NiAuIn2 (space group P2/m) (-0.75% biaxial strain in the (100) plane) was studied in DFT-PBEsol, where its V/N equals 19 Å3/atom.

Within DFT-PBE, Cu2NiSn (space group F-43m) (at 10 gigapascals) is found to have a V/N of 13 Å3/atom. In experiments on Cu2NiSn (Fm-3m) at ambient pressure, the volume is 13.26 Å³/atom (diffraction).

BiGaPSb (space group Pmm2) was studied in DFT (LDA), where its V/N equals 26 Å3/atom.

AgCuPdSn (space group F-43m) was studied in WC, where its V/N equals 16 Å3/atom.

Within DFT (LDA), Ce3Ga (space group Pm-3m) (at 2 gigapascals) is found to have a V/N of 22 Å3/atom.

ZnTeO4 (space group F-43m) was studied in DFT-PBEsol, where its V/N equals 26 Å3/atom.

Co2Pt2GeSi3 (space group Pm) was studied in RPBE, where its V/N equals 14 Å3/atom.

Within DFT-PBE, Bi2TiAlO6 (space group P4/mmm) is found to have a V/N of 12 Å3/atom.

FeB-type TiSi (uniaxial strain ε = +1% along [100]) was studied in PET-OMat-S (machine-learned potential), where its V/N equals 15 Å3/atom.

face-centered cubic Pt was studied in GFN1-xTB (tight binding), where its V/N equals 17 Å3/atom. In experiments on Pt (Fm-3m), the volume is 15.08 Å³/atom (diffraction).

Within PET-MAD-S 1.6 (machine-learned potential), Ti4C3N (space group Pm-3m) is found to have a V/N of 10 Å3/atom.

HfMoN2 (space group P-3m1) ((11-20) plane strained biaxially by +2%) was studied in PET-MAD-S 1.6 (machine-learned potential), where its V/N equals 11 Å3/atom.

Within PBE+D3(BJ), Sc2CuS3Se (space group P-6m2) is found to have a V/N of 21 Å3/atom.

gray tin (Sn) (at 3 gigapascals) was studied in DFT (LDA), where its V/N equals 32 Å3/atom. Experimentally, Sn (Fd-3m) at ambient pressure has a volume of 34.19 Å³/atom (diffraction).

Within DFT-PBEsol, Co2Ir (space group I4/mmm) (at 2.5 gigapascals) is found to have a V/N of 12 Å3/atom.

ScCd3 (space group Fm-3m) (at 3 gigapascals) was studied in DFT (r2SCAN), where its V/N equals 20 Å3/atom. As measured, ScCd3 (P63/mmc) at ambient pressure has a volume of 21.05 Å³/atom (diffraction).

cubic CsTlCl3 (space group Fm-3m) (-1.5% uniaxial strain along [111]) was studied in DFT (LDA), where its V/N equals 32 Å3/atom.

zincblende AlAs ((001) plane strained biaxially by +2.25%) was studied in DFT-PBEsol, where its V/N equals 23 Å3/atom. Experimentally, unstrained AlAs (F-43m) has a volume of 22.67 Å³/atom (diffraction).

zinc-blende CdTe (space group F-43m) was studied in PET-OMAD-S (machine-learned potential), where its V/N equals 34 Å3/atom. Measurements on CdTe (F-43m) find a volume of 34.01 Å³/atom (diffraction).

CaAl2ZrO6 (space group R32) was studied in rigid-ion Morse (force field), where its V/N equals 10 Å3/atom.

Within DFT-PBEsol, Na2PO8Cl (space group P3) is found to have a V/N of 26 Å3/atom.

GeSi2 (space group I-4m2) ((001) plane strained biaxially by -1%) was studied in DFT (LDA), where its V/N equals 20 Å3/atom.

La2Zr2O7 (space group Cmc21) was studied in SevenNet-l3i5 (machine-learned potential), where its V/N equals 15 Å3/atom. Measurements on La2Zr2O7 (Fd-3m) find a volume of 14.26 Å³/atom (diffraction).

zincblende GaSb (space group F-43m) was studied in DFT (r2SCAN), where its V/N equals 29 Å3/atom.

CoAg2Cu (space group P2/m) ((010) plane strained biaxially by -1.6%) was studied in EAM (force field), where its V/N equals 14 Å3/atom.

MnPtNi2 (space group Pmm2) was studied in DFT-PBE, where its V/N equals 13 Å3/atom.

La2AlInGeSi (space group Imm2) (uniaxial strain ε = +0.75% along [100]) was studied in PET-OMat-S (machine-learned potential), where its V/N equals 25 Å3/atom.

Within DFT-PBEsol, Ge3Hf3N8 (space group Pm) is found to have a V/N of 14 Å3/atom.

Sc2LuAlO6 (space group P-6m2) (at 1.5 gigapascals) was studied in PET-MAD-S 1.6 (machine-learned potential), where its V/N equals 12 Å3/atom.

Cs2BiPb3 (space group R-3m) was studied in DFT (r2SCAN), where its V/N equals 39 Å3/atom.

Within DFT-PBEsol, MoSeO4 (space group P2/m) (at 5 gigapascals) is found to have a V/N of 11 Å3/atom.

Within PET-OMat-S+D3(BJ) (machine-learned potential), Mg5S2Se2Te (space group R3m) is found to have a V/N of 26 Å3/atom.